According to CAM-B3LYP, CsCuS6 [P-1, #2] (after r2SCAN+rVV10 structural relaxation) has a calculated band gap of 4.72 eV. In experiments on CsCuS6 (P-1), the band gap is 2.2 eV.

According to DFT (PBE), perovskite potassium magnesium fluoride [Pm-3m, #221] has a highest phonon at Γ with LO-TO splitting of 519 cm⁻¹.

At the B3LYP level, cobalt(II) titanate [R-3, #148] shows a spin moment of Co of 2.58 μB. Experimentally, it has an ordered moment of 3.08 μB (for Co, at 1.5 K, by neutron diffraction, on a powder).

At the vdW-DF3-opt2 level, tantalum trichloride [C2/m, #12] shows a volume of 22.7 Å³ per atom. Measurements on TaCl3 (Fd-3m) find a volume of 41.17 Å³/atom (diffraction).